anatase-type ZrO2 in I41/amd
functional: HSE06
calculated smallest direct gap: 5.829 eV
experimental value: ZrO2 (monoclinic, P21/c): smallest direct gap = 5.3 eV (electron energy loss spectroscopy)

ceria (CeO2) in Fm-3m, +1.5% biaxial strain in the (001) plane
functional: r2SCAN
calculated smallest direct gap: 2.147 eV
experimental value: unstrained CeO2 (cubic fluorite, Fm-3m): smallest direct gap = 3.27 eV (powder, UV-vis absorption)

cadmium(II) telluride (CdTe), ε_biax = -1% in the (001) plane
functional: HSE06@PBE
calculated smallest direct gap: 1.454 eV
experimental value: unstrained CdTe (zincblende, F-43m): band gap = 1.43 eV (298 K)

tetragonal Cd2 Se1 Te2 Zn1 in I-4m2
functional: PBE
calculated smallest direct gap: 0.554 eV

zinc monoxide (ZnO), at 2.5 GPa
functional: PBEsol
calculated smallest direct gap: 0.704 eV
experimental value: ZnO (wurtzite, P63mc) at ambient pressure: band gap = 3.2 eV

indium monophosphide (InP), at 4 GPa
functional: PBE
calculated smallest direct gap: 0.763 eV
experimental value: InP (zincblende, F-43m) at ambient pressure: band gap = 1.42 eV

antifluorite dipotassium telluride
functional: GLLB-SC
calculated smallest direct gap: 5.394 eV

tetragonal ordered In0.25Ga0.5Al0.25P in P-4m2
functional: PBE+D3
calculated smallest direct gap: 1.354 eV

tetragonal Cs2 Hg1 O2 in I4/mmm
functional: HSE06@PBE
calculated smallest direct gap: 3.711 eV

gallium monophosphide (GaP), under biaxial strain of +1% in the (001) plane, other dimensions fixed
functional: HSE06@PBE
calculated smallest direct gap: 2.562 eV
experimental value: unstrained GaP (zincblende, F-43m): smallest direct gap = 2.78 eV (300 K, at zone centre)

rhombohedral C1 N1 Na1 O1 in R3m, ε_biax = -0.75% in the (0001) plane
functional: WC
calculated smallest direct gap: 4.705 eV

rhombohedral barium metatitanate in R3m, [0001] axis strained uniaxially by -3%
functional: GW (G0W0 from PBE)
calculated smallest direct gap: 3.599 eV
experimental value: unstrained BaTiO3 (P4mm): smallest direct gap = 3.05 eV (298 K, optical absorption)

rock-salt lithium chloride
functional: GW (G0W0 from LDA)
calculated smallest direct gap: 9.263 eV
experimental value: band gap = 9.4 eV (rock salt, mostly low-temperature values)

antifluorite dipotassium monoxide
functional: r2SCAN
calculated smallest direct gap: 2.748 eV

ReO3-type scandium(III) fluoride
functional: MS2
calculated smallest direct gap: 7.373 eV

indium mononitride (InN), under biaxial strain of +3% in the (0001) plane, other dimensions fixed
functional: r2SCANh
calculated smallest direct gap: 0.446 eV
experimental value: unstrained InN (P63mc): band gap = 0.7 eV (photoluminescence)

LuAsO3 in R-3c
functional: PBEsol
calculated smallest direct gap: 0.329 eV

trigonal ordered Cd0.5Hg0.5S in P3m1, at 6 GPa
functional: LDA
calculated smallest direct gap: 0.234 eV

trigonal Al2 As3 Ga1 in P3m1
functional: r2SCAN
calculated smallest direct gap: 1.609 eV

alpha-germanium(II) telluride, at 1 GPa
functional: PBEsol
calculated smallest direct gap: 0.347 eV

spinel magnesium orthogermanate, under biaxial strain of +2.25% in the (001) plane, other dimensions fixed
functional: HSE06@PBE
calculated smallest direct gap: 4.765 eV
experimental value: Mg2GeO4 (spinel, Fd-3m): optical gap = 5.1 eV (film, spectroscopic ellipsometry)

trigonal ordered Mg0.5Zn0.5O in P3m1
functional: LDA
calculated smallest direct gap: 1.745 eV
experimental value: Mg0.5Zn0.5O (alloy, P63mc): band gap = 4.5 eV (film)

zinc-blende AlAs in F-43m, +2.25% uniaxial strain along [111]
functional: GW (G0W0 from PBE)
calculated smallest direct gap: 2.488 eV
experimental value: unstrained AlAs (F-43m): smallest direct gap = 3.0 eV (298 K)

In2AlSb3 in I-4m2
functional: HSE06@PBE
calculated smallest direct gap: 0.868 eV

rock-salt YN in Fm-3m
functional: HSE06
calculated smallest direct gap: 1.512 eV
experimental value: smallest direct gap = 1.45 eV (powder, optical absorption edge)

zinc monoselenide (ZnSe), under biaxial strain of +1.5% in the (001) plane, other dimensions fixed
functional: HSE06@PBE
calculated smallest direct gap: 2.188 eV
experimental value: unstrained ZnSe (F-43m): band gap = 2.7 eV (bulk)

vacancy-ordered double perovskite rubidium hexachlorostannate(IV), at 1 GPa
functional: PBEsol+D3(BJ)
calculated smallest direct gap: 2.315 eV
experimental value: Rb2SnCl6 (Fm-3m) at ambient pressure: optical gap = 4.42 eV (powder, diffuse reflectance)

HfPtSi in F-43m, +2.4% biaxial strain in the (001) plane, other dimensions held
functional: PBEsol
calculated smallest direct gap: 1.937 eV